Simulation summary

Task: estimate the PBEsol result for HfNi2As2 in I4/mmm.
Answer: density of states within about 0.2 eV of the Fermi level 0.539 states/eV per atom

Task: estimate the MACE-MPA-0 (machine-learned potential) result for Ir4PdNi in Amm2, orthorhombic.
Answer: bulk modulus 276 GPa

Task: estimate the r2SCAN result for TiAgCo2 in P4/mmm, tetragonal (remark: doubtful).
Answer: volume 13.2 Å³/atom

Q: What does BLYP give for MoFe2Pt3 in P4/mmm, tetragonal (-0.8% (001) biaxial strain)?
A: The calculated band gap is 0.00 eV.

Q: What does PBEsol give for Ba4In in I4/m (remark: without LO-TO splitting)?
A: The highest zone-center phonon frequency is 94 cm-1.

Q: What does r2SCAN give for Ti2TaFe in I4/mmm, tetragonal?
A: The net magnetic moment is 0.16 μB/atom.

Q: What does r2SCAN give for RhNi6Cu5 in Immm, orthorhombic?
A: The net magnetic moment is 0.30 μB/atom.

Q: What does OFR2 give for FeCu2Al4 in R3m?
A: The density of states within about 0.4 eV of the Fermi level is 0.406 states/eV per atom.

Q: What does evGW@r2SCAN give for CaAg2S2 in P-3m1?
A: The calculated band gap is 2.13 eV.

Task: estimate the r2SCAN+D3(BJ) result for ScPt5Sb in P4/mmm (at 4.5 GPa).
Answer: density of states within about 0.2 eV of the Fermi level 0.140 states/eV per atom

Task: estimate the r2SCAN result for In2B3N3P2 in I-4m2.
Answer: density 4.638 g/cm³, mean distance to the nearest neighbour 1.839 Å, lattice constant a 2.732 Å, lattice constant c 35.11 Å and mean distance from the In site to its 2 nearest neighbours 2.283 Å

Q: What does PET-MAD-S 1.6 (machine-learned potential) give for NaLiRaSnSe4 in I-4, tetragonal (-1.6% (001) biaxial strain)?
A: The energy relative to the unstrained cell is 2.772 meV/atom and the mean in-plane stress, positive in tension is -0.920 GPa.

Q: What does PBEsol give for Ta8Nb2Pd in C2/m, monoclinic (ε = +1.6% along [010], all other strain components zero)?
A: The density of states within about 0.4 eV of the Fermi level is 0.971 states/eV per atom, the energy relative to the unstrained cell is 3.574 meV/atom and the uniaxial stress, positive in tension is 4.485 GPa.

Task: estimate the PET-OMat-S+D3(BJ) (machine-learned potential) result for C8H12S4 in P-1, triclinic (at a pressure of 3 GPa).
Answer: volume 9.1 Å³/atom

Q: What does PBEsol give for Li8AgAuBr6 in Immm, orthorhombic?
A: The mean electron effective mass is 0.18 m_e.

Q: What does PBEsol give for Pt7Co in Fm-3m, cubic?
A: The bulk modulus is 277 GPa.

Task: estimate the PBEsol result for CaZn3In in I4mm, tetragonal (-1% (100) biaxial strain).
Answer: volume 20.0 Å³/atom

Task: estimate the PBEsol result for NbNi3 in Pmmn.
Answer: volume 11.9 Å³/atom
In experiments on it, the volume is 12.32 Å³/atom (diffraction).

Q: What does r2SCAN give for beta-PbO2 in P42/mnm, tetragonal (+3% shear deformation between [001] and [110])?
A: The mean distance to the nearest neighbour is 2.166 Å, the shortest distance from O to its first shell of neighbours is 2.161 Å and the longest distance from O to its first shell of neighbours is 2.205 Å.

Task: estimate the PBEsol result for Cd3STe2 in Imm2 (-3% biaxial strain in the (001) plane, other dimensions held).
Answer: hole mass (harmonic mean over directions) 0.162 m_e, energy relative to the unstrained cell 19.74 meV/atom and mean in-plane stress, positive in tension -3.533 GPa

Task: estimate the PBEsol result for Mo4HfSiN2 in P-6m2, hexagonal.
Answer: formation energy -0.23 eV/atom

Q: What does TASK give for SrMgO4 in C2, monoclinic (+1% (100) biaxial strain)?
A: The onset of strong absorption (10 per μm) is 5.068 eV, the reflectance at 589 nm is 6.214 %, the refractive index at 589 nm is 1.664, the extinction coefficient at 589 nm is 0.000, the refractive index at 193 nm is 1.653 and the extinction coefficient at 193 nm is 0.119.

Task: estimate the vdW-DF-cx result for C18H10Cl2O2S2 in P-1, triclinic (at a pressure of 2 GPa).
Answer: calculated smallest direct gap 1.212 eV
Experimentally, C18H10Cl2O2S2 (P-1) at ambient pressure has an optical gap of 2.08 eV (295 K, optical spectroscopy).

Q: What does PBEsol give for ordered Na0.8Li0.2I in R-3m, rhombohedral (-2% (11-20) biaxial strain)?
A: The mean electron effective mass is 0.26 m_e.